1. AgCdInSb₂ [Cmc2₁, no. 36], +2% biaxial strain parallel to (001): PET-MAD-S 1.6 (machine-learned potential) (remark: doubtful: it relaxed to a cell whose proportions differ from the given one's by over 8%) volume per atom 27 A^3/atom
2. AuAg [R-3m, no. 166]: DFT (PBE) volume per atom 18 A^3/atom
3. Bi₂Te₃ [C2/c, no. 15]: LAK (remark: doubtful: it relaxed to a cell whose proportions differ from the given one's by over 8%) volume per atom 42 A^3/atom [observed: Bi2Te3 (R-3m): volume 33.87 Å³/atom (diffraction)]
4. ordered Sn₀.₁₂₅Ge₀.₁₂₅Si₀.₇₅ [R3m, no. 160]: PET-OMAD-S (machine-learned potential) volume per atom 22 A^3/atom
5. In₂AlSb₂As [Imm2, no. 44]: DFT (PBEsol) volume per atom 30 A^3/atom
6. Pt₂NiGe₂ [Amm2, no. 38], ε_[100] = -0.5%, uniaxial: DFT (PBE) volume per atom 16 A^3/atom
7. pyrite-type MgF₂: DFT (PBEsol) volume per atom 10 A^3/atom [observed: MgF2 (P42/mnm): volume 10.88 Å³/atom (diffraction)]
8. α-SnO [P4/nmm, no. 129]: DFT-LDA volume per atom 17 A^3/atom [observed: volume 18.13 Å³/atom (296 K, diffraction)]
9. InGa₂Sb₃ [I-4m2, no. 119], +2.4% biaxial strain parallel to (100): DFT-LDA volume per atom 31 A^3/atom
10. cubic perovskite YAlO₃: WC volume per atom 10 A^3/atom [observed: YAlO3 (P63/mmc): volume 12.34 Å³/atom (diffraction)]
11. ordered Hf₀.₅Ti₀.₅Si₂ [F222, no. 22]: RPBE volume per atom 16 A^3/atom
12. rock-salt BaSe [Fm-3m, no. 225], pressure: 0.5 GPa: DFT (PBEsol) volume per atom 35 A^3/atom [observed: BaSe (Fm-3m) at ambient pressure: volume 35.94 Å³/atom (diffraction)]
13. La₅Bi₃ [P6₃/mcm, no. 193]: r2SCAN meta-GGA volume per atom 35 A^3/atom
14. CsLaSi₄ [Pmmm, no. 47]: PET-OMat-S (machine-learned potential) volume per atom 28 A^3/atom
15. Ba₂SnPbO₆ [P4/mmm, no. 123], -2% biaxial strain parallel to (100): PET-MAD-S 1.6 (machine-learned potential) volume per atom 15 A^3/atom
16. MgZn₂O₃ [P3m1, no. 156]: r2SCAN meta-GGA volume per atom 12 A^3/atom